Computed values

We ran DFT (PBE) on ordered ZnS0.5Se0.5 (P3m1, trigonal) and found that its mean atomic volume is 21.8 A^3/atom.

We ran RPBE on HfSnS2Se2 (P2/m, monoclinic) ((100) plane strained biaxially by +0.5%) (remark: doubtful: it includes the strain energy of another functional's geometry) and found that its energy difference ΔE with respect to the unstrained lattice is -2.353 meV per atom.

When MgZn2S2Se (P3m1, trigonal) ((0001) plane strained biaxially by -1.5%) is calculated with vdW-DF-C09, the energy difference ΔE with respect to the unstrained lattice is 3.606 meV per atom and the average in-plane stress (σ_xx + σ_yy)/2 (tensile > 0) is -1.885 GPa.

We ran MACE-MPA-0 (machine-learned potential) on LaYSc2O6 (Fm-3m) and found that its G_VRH is 91.59 GPa, its E_Hill is 231.6 GPa, its second-order elastic constant C11 is 341.0 GPa, its second-order elastic constant C12 is 74.85 GPa and its second-order elastic constant C44 is 71.04 GPa.

We ran PET-OMat-S (machine-learned potential) on Ba2FeVO6 (Pmm2) (-1.5% biaxial strain in the (100) plane) and found that its mean atomic volume is 13.2 A^3/atom.

We ran rev-vdW-DF2 on W3ReSe6Te2 (Pmm2, orthorhombic) and found that its density of states N(E) averaged over approximately E_F ± 0.4 eV is 0.230 states/eV per atom.

When AgBiPI (R3m, rhombohedral) is calculated with MACE-MPA-0+D3(BJ) (machine-learned potential), the formation energy per atom is -0.12 eV per atom.

We ran SCAN on FeSi (P213) (on the lattice of RuSi) and found that its density of states N(E) averaged over approximately E_F ± 0.2 eV is 0.777 states/eV per atom, its spin polarization near E_F is -50.87 % and its largest local magnetic moment (spin contribution) is 1.879 Bohr magnetons.

As measured, SbNbO4 (Pna21) has a volume of 13.47 Å³/atom (diffraction). When SbNbO4 (Pnna, orthorhombic) is calculated with DFT (PBEsol), the mean atomic volume is 13.6 A^3/atom.

When TlLi2CuO2 (I4mm, tetragonal) is calculated with DFT (PBEsol), the mean atomic volume is 12.4 A^3/atom.

When Zr2SiGeO8 (Pmmm, orthorhombic) ((010) plane strained biaxially by -1%) is calculated with DFT (PBEsol), the distance from Zr to its farthest first-shell neighbor is 2.085 Å and the strain perpendicular to the (010) plane is 0.331 %.

We ran SevenNet-0+D3(BJ) (machine-learned potential) on Ba3ZrPb2O9 (P-3m1) and found that its second-order elastic constant C44 is 73.41 GPa.